In2CaSiO6 [#9], -2.4% (001) biaxial strain; EV93 (remark: doubtful); directionally averaged hole effective mass (harmonic mean) 2.428 m_e
cadmium hexafluorozirconate (CdZrF6) [#67]; DFT-PBEsol; directionally averaged hole effective mass (harmonic mean) 2.351 m_e; median optical excitation energy 10.43 eV
SrBaSbBr [#160]; DFT-r2SCAN; directionally averaged hole effective mass (harmonic mean) 0.646 m_e; G_Hill 12.75 GPa; E_Hill 32.31 GPa; elastic tensor component C11 45.31 GPa; elastic tensor component C12 17.17 GPa
α-tin(II) selenide [#62]; r2SCAN+rVV10; directionally averaged hole effective mass (harmonic mean) 0.316 m_e [expt.: hole mass = 0.2 m_e (orthorhombic Pnma (layered, black-phosphorus-like), Shubnikov-de Haas oscillations)]